Computed values

Formula, Symmetry, System, Functional, Remark, Result, observed
CuO, P42/mmc, -2.25% biaxial strain in the (001) plane, LDA, -, density of states within about 0.2 eV of the Fermi energy 0.560 states/eV per atom; average v_F 3.034 10⁵ m/s; strain energy 7.194 meV atom⁻¹; direction-averaged in-plane stress σ_ip (positive for tension) -4.722 GPa, -
trigonal S2Ti, P-3m1, -2.4% uniaxial strain along [1-100], GFN1-xTB (tight binding), doubtful: it relaxed to a cell whose proportions differ from the given one's by over 8%, density of states within about 0.2 eV of the Fermi energy 0.330 states/eV per atom; average v_F 1.029 10⁵ m/s; strain energy 2.766 meV atom⁻¹; axial stress under uniaxial loading (tensile positive) -2.403 GPa, -
orthorhombic ReRu2Si2Y, Cmmm, +2% uniaxial strain along [100], WC, doubtful, density of states within about 0.2 eV of the Fermi energy 0.811 states/eV per atom, -
trigonal AlIn5Pt3, P3m1, "-1.5% uniaxial strain along [0001], other dimensions held", PBEsol, -, density of states within about 0.2 eV of the Fermi energy 0.378 states/eV per atom; axial stress under uniaxial loading (tensile positive) -2.466 GPa, -
tetragonal NZr2, P42/mnm, -, PBEsol, -, density of states within about 0.2 eV of the Fermi energy 0.513 states/eV per atom, -
orthorhombic ordered PtGe0.5Si0.5, Pmc21, -1.6% uniaxial strain along [100], WC, -, density of states within about 0.2 eV of the Fermi energy 0.237 states/eV per atom, -
monoclinic ordered Hf0.25Ti0.75Si, Pm, -1.2% uniaxial strain along [001], PBE, -, density of states within about 0.2 eV of the Fermi energy 0.281 states/eV per atom, -
monoclinic CoHfNi2Si4, Pm, +1% uniaxial strain along [100], LAK, -, density of states within about 0.2 eV of the Fermi energy 0.401 states/eV per atom, -
CeHf, R-3m, -, TPSS, -, density of states within about 0.2 eV of the Fermi energy 2.379 states/eV per atom; average v_F 2.646 10⁵ m/s, -
monoclinic Si5TiW3, Cm, -, r²SCAN, -, density of states within about 0.2 eV of the Fermi energy 0.353 states/eV per atom, -
rhombohedral ordered Sn0.25Ge0.75, R3m, +4.5% shear strain between [0001] and [1-100], PBE, -, density of states within about 0.2 eV of the Fermi energy 0.084 states/eV per atom; strain energy 5.101 meV atom⁻¹; shear component of the stress tensor 1.317 GPa, -
TiRuO4, Cmmm, -, RPBE, -, density of states within about 0.2 eV of the Fermi energy 0.539 states/eV per atom; degree of spin polarisation around E_F -40.78 %; largest on-site spin moment 1.075 μ_B, -
monoclinic B2FeNi, P21/m, -, rVV10, -, density of states within about 0.2 eV of the Fermi energy 0.391 states/eV per atom, -
orthorhombic CNNbW, Pmm2, -1.5% biaxial strain in the (010) plane, LDA, -, density of states within about 0.2 eV of the Fermi energy 0.118 states/eV per atom, -
β-Si2Sr, I41/amd, +2.4% uniaxial strain along [001], PBE, -, density of states within about 0.2 eV of the Fermi energy 0.306 states/eV per atom; strain energy 4.705 meV atom⁻¹; axial stress under uniaxial loading (tensile positive) 2.882 GPa, -
monoclinic Ge2Pd3PtSi2, Pm, at 2 GPa, LAK, -, density of states within about 0.2 eV of the Fermi energy 0.227 states/eV per atom, -
tetragonal C2HfTa, P4/mmm, -, PBEsol, -, density of states within about 0.2 eV of the Fermi energy 0.268 states/eV per atom; average v_F 7.978 10⁵ m/s; Voigt–Reuss–Hill shear modulus 222.8 GPa; Young's modulus (Voigt–Reuss–Hill average) 536.1 GPa; elastic constant C11 577.8 GPa; elastic constant C12 206.7 GPa, "C2HfTa (alloy, Fm-3m): Young's modulus = 549 GPa (95.7% dense)"
monoclinic CoGeNi3Si3, Pm, +3% biaxial strain in the (010) plane, r2SCAN+rVV10, -, density of states within about 0.2 eV of the Fermi energy 0.297 states/eV per atom, -
body-centered tetragonal In, -, -, PBE+D4, -, density of states within about 0.2 eV of the Fermi energy 0.452 states/eV per atom; average v_F 14.91 10⁵ m/s; free-carrier plasma energy averaged over all directions 10.55 eV; in-plane Drude plasma frequency 10.71 eV; ω_p ∥ c 10.22 eV; orientationally averaged ρλ figure of merit 7.098 10⁻¹⁶ Ω m², plasma energy = 10.9 eV (unrestricted Drude plus two-Lorentz fit)
orthorhombic Ge2NiPd, Pmn21, -, LDA, -, density of states within about 0.2 eV of the Fermi energy 0.292 states/eV per atom, -
tetragonal Ag2AlCu, P4/mmm, -, rSCAN, -, density of states within about 0.2 eV of the Fermi energy 0.269 states/eV per atom; average v_F 11.63 10⁵ m/s, -
hexagonal Se4VW, P-6m2, -, LDA, -, density of states within about 0.2 eV of the Fermi energy 0.397 states/eV per atom; degree of spin polarisation around E_F -16.95 %; largest on-site spin moment 0.635 μ_B, -
tetragonal BiIn, P4/nmm, -1.2% uniaxial strain along [001], PBEsol+SOC, doubtful, density of states within about 0.2 eV of the Fermi energy 0.203 states/eV per atom, -
PtS8Sn2V, -, "two-dimensional (2D) nanosheet, +1.6% biaxial strain in its plane", LDA, -, density of states within about 0.2 eV of the Fermi energy 0.300 states/eV per atom; degree of spin polarisation around E_F 87.45 %; largest on-site spin moment 0.830 μ_B; strain energy 4.850 meV atom⁻¹; mean normal membrane stress (tension positive) 1.399 N/m, -